Simulation summary

Crystal	Symmetry	Case	Theory	Remark	Volume [Å3/atom]	experiment
CaCuF6	R-3	-1.6% biaxial strain in the (0001) plane	r2SCAN+D3(BJ)-ATM	-	12.4	-
BaAs3	C2/m	+0.8% biaxial strain in the (001) plane	r²SCAN	-	28.3	-
ordered Si0.5Ge0.5	Imm2	-	CHGNet 0.3.0 (machine-learned potential)	-	22.1	-
MnCaSe2	R-3m	-	MACE-MPA-0 (machine-learned potential)	not the ground state	23.7	-
Sr2OBr2	Ibam	-	WC	-	26.7	-
ordered Sn0.25Si0.75	P-3m1	+3% uniaxial strain along [0001]	r²SCAN	-	24.0	-
Zn3SSeTe	Cm	-	HISS+SOC	-	23.4	-
RbYS2	R3m	-	r²SCAN	-	27.5	RbYS2 (R-3m): volume 26.95 Å³/atom (302 K, diffraction)
BaMgSe2	Cmcm	-	HSE06	-	29.8	-
w-BAs	-	+0.5% biaxial strain in the (10-10) plane	GFN1-xTB (tight binding)	-	13.2	unstrained BAs (F-43m): volume 13.63 Å³/atom (diffraction)
graphite (C)	P63/mmc	-	r2SCAN+rVV10	-	8.7	volume 8.82 Å³/atom (diffraction)
ordered AlSnSe1.5S0.5	Fmm2	-1.5% uniaxial strain along [010]	OFR2	-	24.8	-